Simulation summary

According to GGA-PBE, InBN2 (R3) has an electronic density of states near the Fermi level (within about 0.4 eV) of 0.059 states/eV per atom.

According to HSE06+SOC, ordered AuCl₀.₅I₀.₅ (Amm2) has a calculated Eg^dir of 0.731 eV.

At the rSCAN level, Pb2GeSn (Pmm2) shows an electronic density of states near the Fermi level (within about 0.2 eV) of 0.227 states/eV per atom.

At the WC level, PdPtMn2 (F-43m) (remark: not the ground state) shows an electronic density of states near the Fermi level (within about 0.2 eV) of 0.988 states/eV per atom, an average electron speed at the Fermi level of 3.243 10⁵ m/s, a DOS spin polarization near EF of -26.15 % and a largest on-site spin moment of 3.790 Bohr magnetons. In experiments on PdPtMn2 (L1_0 (CuAu-I type), Pt/Pd disordered, P4/mmm), the ordered moment is 4.093 μB (for Mn, 296 K, neutron powder diffraction).

At the GGA-PBEsol level, Zr2N (P42/mnm) shows an electronic density of states near the Fermi level (within about 0.2 eV) of 0.512 states/eV per atom.

According to PET-OMAD-S (machine-learned potential), Ga₂AlSb₃ (P3m1) (+1.6% biaxial strain in the (0001) plane) has a strain energy of 4.822 meV per atom and an avg. in-plane stress (+ = tension) of 1.667 GPa.

According to MACE-MPA-0 (machine-learned potential), In₂CdMnCl₆ (R3) (remark: doubtful: it relaxed to a cell whose proportions differ from the given one's by over 8%) has a cell volume per atom of 32.4 Å³/atom.

At the HSE06@PBE level, GaN (+0.75% biaxial strain in the (0001) plane) shows a calculated Eg of 3.13 eV. As measured, unstrained GaN (wurtzite, P63mc) has a band gap of 3.4 eV (at Γ).

According to GGA-PBE, RhCoCuNi (Pmm2) (Pmm2 order with 100% unlike pairs) has a total magnetic moment per atom of 0.85 μB/atom.

At the GGA-PBEsol level, a nanosheet of CdBiS₂Cl shows a nearest-neighbor distance averaged over all atoms of 2.502 Å, a thickness d from the bottommost to the topmost atom of 5.763 Å, a unit-cell edge length a of 5.568 Å, a length of lattice vector b of 7.947 Å and a mean distance between the S site and its first-shell neighbors of 2.868 Å.

At the GGA-PBE level, HfMnP (Pnma) shows a largest on-site spin moment of 1.950 Bohr magnetons.

According to HSE06@PBE, Ga2Al2SbAs3 (R3m) has a calculated Eg of 1.02 eV.